First-principles data

formula  space group  case  experiment  method  remark  result
Cl$_{2}$N$_{2}$TiZr  P2/m, no. 10  ultrathin sheet, 1L  -  LDA+U  doubtful: it includes the strain energy of another functional's geometry  cleavage energy E$_{cl}$ 0.13 J m⁻²
BiS$_{3}$Sb$_{3}$Te$_{3}$  -  neutral S vacancy (V$_{\mathrm{S}}$) (next to 1 Bi and 2 Sb) in a sheet, 20 atoms per supercell, pure elements as reference  -  DFT-PBE  -  formation enthalpy 1.24 eV
S$_{2}$Se$_{2}$TeZn$_{5}$(100) slab  I-4m2, no. 119  6.1 Å slab  -  PBE+D3(BJ)  doubtful: it includes the strain energy of another functional's geometry  surface energy γ 0.57 J m⁻²
Mg5S3Se2  Cm  (010) surface, 6.1 Å film  -  DFT (r2SCAN)  -  ionization energy 6.20 eV
β-OPb  -  ultrathin sheet, 1L  -  HSE06@PBE  -  electron affinity χ 1.94 eV
FeSi-type RuSi  -  -  band gap = 0.26 eV (electrical transport)  AM05  -  calculated band gap 0.22 eV
Al$_{6}$GaInN$_{8}$  Pm, no. 6  neutral N vacancy (V$_{\mathrm{N}}$) (site 1 of 8), 32-atom host supercell  -  DFT-PBE  doubtful  total magnetic moment per cell 0.136 μ_B; maximum site-projected spin moment 0.042 μ_B
CdPbSeTe(11-20) slab  R3m, no. 160  8.5 Å slab  -  DFT-PBEsol  -  nearest-neighbor distance averaged over all atoms 2.728 Å; vertical distance between the film's topmost and bottommost nuclei 7.418 Å; shortest nearest-neighbor distance 2.645 Å
Bi$_{2}$O$_{2}$Te(101) slab  I4/mmm, no. 139  11.4 Å slab  -  DFT-PBEsol  -  electron affinity χ 3.39 eV
ordered NiGe$_{0.5}$Si$_{0.5}$  Pmn2$_{1}$, no. 31  -  -  DFT-PBEsol  -  DOS within ~0.2 eV of E$_{F}$ 0.257 states/eV per atom; G$_{Hill}$ 78.25 GPa; Hill-averaged Young's modulus 203.3 GPa
C$_{5}$HfTa$_{2}$V$_{2}$(010) slab  Imm2, no. 44  4.4 Å slab  -  DFT-PBE  -  nearest-neighbor distance averaged over all atoms 2.106 Å; vertical distance between the film's topmost and bottommost nuclei 2.727 Å; shortest nearest-neighbor distance 2.069 Å
t-HfO$_{2}$(100) slab  -  3.6 Å slab  -  revPBE  -  surface energy γ 0.76 J m⁻²
6R-CaSi$_{2}$  R-3m, no. 166  Si-site In (In$_{\mathrm{Si}}$) (site 1 of 2), substituted fraction x = 1/16  -  DFT-PBEsol  -  substitutional energy 0.76 eV
D022 Pt$_{3}$V(100) slab  I4/mmm, no. 139  7.7 Å slab  -  DFT-PBE  -  DOS within ~0.2 eV of E$_{F}$ 1.119 states/eV per atom; spin polarization P close to the Fermi level 19.04 %; maximum site-projected spin moment 1.116 μ_B
Hf$_{2}$NiSi$_{8}$Ti  Pm, no. 6  -  -  LAK  -  DOS within ~0.4 eV of E$_{F}$ 0.240 states/eV per atom
Ge$_{2}$N$_{4}$Sn  Cc, no. 9  Ge-site Fe (Fe$_{\mathrm{Ge}}$) (site 2 of 2), doped with 12.5% iron  -  hybrid DFT (HSE06)  doubtful  calculated widest band gap in the vicinity of the Fermi level 1.084 eV
2H-SiC  P63mc  N substituting for C, 1 in 18  -  DFT (r2SCAN)  doubtful  total magnetic moment per cell 0.162 μ_B; maximum site-projected spin moment 0.005 μ_B
N$_{3}$Ti$_{2}$Zr(001) slab  Immm, no. 71  9.3 Å slab  -  rev-vdW-DF2  -  density of states at the Fermi level 0.351 states/eV per atom
β-NNbO(001) slab  -  7.7 Å slab  -  DFT (LDA)  -  ionization energy 6.77 eV
zinc-blende AlP  F-43m  neutral Al vacancy, 54-atom cell  -  DFT (r2SCAN)  doubtful: the moment doesn't fit the electron count, so bands are partly filled on this k-mesh  total magnetic moment per cell 1.25 μ_B; maximum site-projected spin moment 0.142 μ_B
NiAs-type ZrTe  P63/mmc  (11-20) surface, 5.5 Å film  -  DFT (LDA)  doubtful: it includes the strain energy of another functional's geometry  surface energy γ 1.19 J m⁻²
CoCu$_{2}$  I4/mmm, no. 139  -  -  DFT-PBE  -  DOS within ~0.2 eV of E$_{F}$ 0.811 states/eV per atom; average Fermi velocity 3.560 10⁵ m/s; spin polarization P close to the Fermi level -62.05 %; maximum site-projected spin moment 1.667 μ_B; G$_{Hill}$ 54.73 GPa; Hill-averaged Young's modulus 146.7 GPa
K$_{3}$NbO$_{8}$  I-42m, no. 121  O-site N (N$_{\mathrm{O}}$) (3-fold site), substituted fraction x = 1/16  -  optB86b-vdW  -  total magnetic moment per cell 1 μ_B; maximum site-projected spin moment 0.450 μ_B
MoSeTe  Pmn21  -  -  r2SCAN+rVV10  doubtful: it includes the strain energy of another functional's geometry  formation enthalpy -0.43 eV atom⁻¹